First-principles data

Formula  Space group  Case  experiment  Functional  Volume per atom [A^3/atom]
tetragonal perovskite RbCaF3  -  -  RbCaF3 (Pm-3m): volume 17.56 Å³/atom (diffraction)  r2SCAN0  17.3
xenotime-type ScAsO4  -  -  -  DFT (PBE)  11.9
monoclinic HgFeF3  C2/m, no. 12  -  -  r2SCAN+U  20.7
rhombohedral Sn6As2Te3  R-3m, no. 166  -  -  r2SCAN+rVV10  28.6
tetragonal Ba4AgCu2FeO8  P42/mmc, no. 131  -  -  r2SCAN+U  15.8
cubic LiMn2Ge  F-43m, no. 216  -  -  DFT (PBE)  12.6
monoclinic KHSO4  P21, no. 4  -  KHSO4 (Pbca): volume 13.96 Å³/atom (294 K, diffraction)  r2SCAN+rVV10  12.8
rhombohedral Ba2LaOsO6  R-3, no. 148  -  -  DFT (r2SCAN)  15.8
CuNiO2  P4/mmm  -  -  r2SCAN+U  9.2
tetragonal Li3CuS2  P-4m2, no. 115  -  -  DFT (r2SCAN)  14.7
tetragonal MoOCl4  I4, no. 79  spin-unpolarized  -  r2SCAN+U+rVV10  23.0
orthorhombic Rb3Na2H5  Immm, no. 71  -  -  DFT (r2SCAN)  20.1
LuYAu2Si2  P-6m2  -  -  DFT (r2SCAN)  19.7
Ba2SrY4O9  R32  -  -  DFT (r2SCAN)  16.7
triclinic Co2SbO5  P1, no. 1  -  -  r2SCAN+U  12.7
monoclinic RbLiF2  C2/c, no. 15  -  volume 15.92 Å³/atom (diffraction)  DFT (PBE)  16.6
orthorhombic UPtSi  Pnma, no. 62  spin-unpolarized  -  DFT (r2SCAN)  18.3
tetragonal BaB2Se4  I4/m, no. 87  -  -  DFT (r2SCAN)  24.1
Cu3Au-type PdCu3  -  -  volume 12.56 Å³/atom (diffraction)  DFT (r2SCAN)  12.4
orthorhombic NaCuV2O6  I222, no. 23  -  -  DFT (r2SCAN)  9.9
orthorhombic K2FeP2  Ibam, no. 72  -  -  DFT (r2SCAN)  26.4
cubic Sc3TlN  Pm-3m, no. 221  -  -  DFT (PBE)  17.9
orthorhombic CuTa3Se6  Cmc21, no. 36  -  -  DFT (r2SCAN)  21.4
orthorhombic MnPt  Imma, no. 74  -  MnPt (P4/mmm): volume 14.66 Å³/atom (diffraction)  DFT (r2SCAN)  14.7
rhombohedral U5C3S2  R-3m, no. 166  -  -  DFT (r2SCAN)  18.0
Sr2TiGeO6  P4/mmm  -  -  DFT (r2SCAN)  11.5
orthorhombic Pd6PtZn2Tl  Cmmm, no. 65  -  -  DFT (r2SCAN)  15.3
tetragonal NbW9  P4/mmm, no. 123  -  -  DFT (r2SCAN)  16.1
orthorhombic PaOF3  Cmcm, no. 63  -  -  r2SCAN+rVV10  15.3
orthorhombic WMoB2  Amm2, no. 38  -  -  DFT (r2SCAN)  10.3
orthorhombic Rb3TaTe4  Cmcm, no. 63  spin-unpolarized  -  r2SCAN+rVV10  42.9
tetragonal RhAl5  I4/mcm, no. 140  -  -  DFT (PBE)  16.7